Ba2Zn (space group C2/m) was studied in DFT (r2SCAN), where its average volume per atom equals 43.5 A^3/atom.
Measurements on unstrained V (Im-3m) find a volume of 13.83 Å³/atom (298 K, diffraction). bcc V (-0.75% uniaxial strain along [111]) was studied in BLYP, where its average volume per atom equals 13.9 A^3/atom.
Mg5ZnO6 (space group P-6m2) (+2% biaxial strain in the (11-20) plane) was studied in DFT-PBEsol, where its average volume per atom equals 11.3 A^3/atom.
Within DFT (r2SCAN), Bi3SbGe2O10 (space group P1) is found to have an average volume per atom of 14.6 A^3/atom.
Within SevenNet-0 (machine-learned potential), Cu2AlBS4 (space group I-4) (+1.6% biaxial strain in the (001) plane) is found to have an average volume per atom of 16.6 A^3/atom.
Within DFT (r2SCAN), Ba3Sr3As2PBr3 (space group Cm) (+2.4% biaxial strain in the (010) plane) is found to have an average volume per atom of 36.8 A^3/atom.
Within HISS, hexagonal antiperovskite Ba3NBi is found to have an average volume per atom of 34.2 A^3/atom.
Hf3Ti6CN2 (space group C2/m) was studied in PET-OMat-S (machine-learned potential), where its average volume per atom equals 15.1 A^3/atom.
TaAu5 (space group C2/m) (+3% biaxial strain in the (001) plane) was studied in hybrid DFT (HSE06), where its average volume per atom equals 18.0 A^3/atom.
Within hybrid DFT (HSE06), Fr2Tl2I3Br (space group Pm) (+2% uniaxial strain along [001]) is found to have an average volume per atom of 51.5 A^3/atom.
Mg3MnSe2Te2 (space group R3m) was studied in PET-OMat-S+D3(BJ) (machine-learned potential) (remark: not the ground state), where its average volume per atom equals 28.7 A^3/atom.
half-Heusler TaFeSb (+0.8% biaxial strain in the (111) plane) was studied in DFT-PBEsol, where its average volume per atom equals 17.2 A^3/atom.
AuGaSe2 (space group P4_2/m) (+2% biaxial strain in the (110) plane) was studied in DFT (LDA), where its average volume per atom equals 27.6 A^3/atom.
Within DFT-PBEsol, RbLiHfF6 (space group P312) is found to have an average volume per atom of 17.1 A^3/atom.
In experiments on unstrained GeAsSe (Pnna), the volume is 24.94 Å³/atom (diffraction). Within PET-MAD-S 1.6+D3(BJ) (machine-learned potential), GeAsSe (space group Pnna) (+1.5% biaxial strain in the (001) plane) is found to have an average volume per atom of 26.0 A^3/atom.
As measured, AgAlS2 (P3m1) at ambient pressure has a volume of 18.14 Å³/atom (diffraction). Within r2SCANh, AgAlS2 (space group P-4m2) (at 0.5 GPa) is found to have an average volume per atom of 20.9 A^3/atom.